Task: estimate the DFT-HSE06 result for AlLiRb2F6 [P-3m1, trigonal].
Answer: minimum optical phonon frequency ω_min at the Γ point (imaginary modes negative) 32.48 cm-1

Task: estimate the PBEsol+SOC result for Mn2ScSi2 [I4/mmm, tetragonal] (at the lattice parameters of ErMn2Si2).
Answer: density of states N(E) averaged over approximately E_F ± 0.2 eV 0.604 states/eV per atom, maximum spin magnetic moment on a single atom 1.869 μB and magnitude of the largest atomic orbital magnetic moment 0.027 μB

Q: What does vdW-DF3-opt2 give for Pt2HfS3Se3 [P3m1, trigonal]?
A: The average volume per atom is 20.6 Å³/atom.

As measured, ScAgSn (P-62m) has a volume of 20.94 Å³/atom (293 K, diffraction).
Q: What does optB88-vdW give for ScAgSn [P-6m2]?
A: The average volume per atom is 21.0 Å³/atom.

Task: estimate the DFT-HSE06 result for Cu3Hg2Ag [P-3m1, trigonal].
Answer: average volume per atom 16.0 Å³/atom

Q: What does optPBE-vdW give for LiSnP [P63mc] (on the lattice of LiZnP)?
A: The density of states N(E) averaged over approximately E_F ± 0.2 eV is 0.262 states/eV per atom.

Q: What does DFT-r2SCAN give for ZnBe3S3Se [P3m1, trigonal]?
A: The mass density is 3.385 g/cm³, the average nearest-neighbor distance is 2.156 Å, the cell length a is 3.579 Å, the unit-cell parameter c is 11.83 Å and the mean distance d_avg of the 4 nearest atoms from the Be site is 2.176 Å.

Task: estimate the DFT-PBEsol result for KSe8 [I4/mmm, tetragonal].
Answer: average volume per atom 33.0 Å³/atom

Task: estimate the DFT-PBEsol result for SnInNb4Hf4 [Cmmm, orthorhombic].
Answer: elastic-constant Debye temperature T_D 259.8 K

Q: What does vdW-DF-cx give for Ga2CdZn3P2N8 [P1, triclinic]?
A: The electron effective mass m* is 0.28 m0.

Task: estimate the LAK result for PbCaO2S [P4mm, tetragonal].
Answer: E_form -1.71 eV atom⁻¹

Task: estimate the HISS result for PbZn4Te5 [Imm2] (on the lattice of HgZn4Te5).
Answer: theoretical minimum direct band gap 2.185 eV